DFT results

| Formula | Space group | System | Functional | Remark | Result | measured |
|---|---|---|---|---|---|---|
| Ge1 Mg2 O6 Ti1 | R3 | - | DFT-LDA | - | mean electron effective mass 1.27 m_e | - |
| Ge5 Si1 | I-4m2 | - | SCAN | - | computed smallest direct gap 0.286 eV | - |
| Ba3 Nb1 O7 Rh1 | I4mm | -1.2% (100) biaxial strain | MACE-MPA-0 (machine-learned potential) | - | energy relative to the unstrained cell 3.072 meV/atom; mean in-plane stress, positive in tension -2.694 GPa | - |
| CdMnTe2 | P3m1 | - | DFT (PBEsol) | not the ground state | largest spin moment on one atom 4.382 μB; hole mass (harmonic mean over directions) 0.186 m_e | - |
| W3MoSe8 | P-6m2 | - | rVV10 | - | volume 21 Å³/atom | - |
| AuIn2 | Fm-3m | - | r2SCAN meta-GGA | - | volume 24 Å³/atom | volume 22.91 Å³/atom (diffraction) |
| Ba3 O9 Sn1 Ti2 | Cmmm | - | rigid-ion Morse (force field) | - | lowest optical phonon at the zone centre (negative if imaginary) 94.24 cm⁻¹ | - |
| InAlAs2 | F-43m | on the lattice of InAlP2 | PBE0 | - | computed band gap 2.3 eV | - |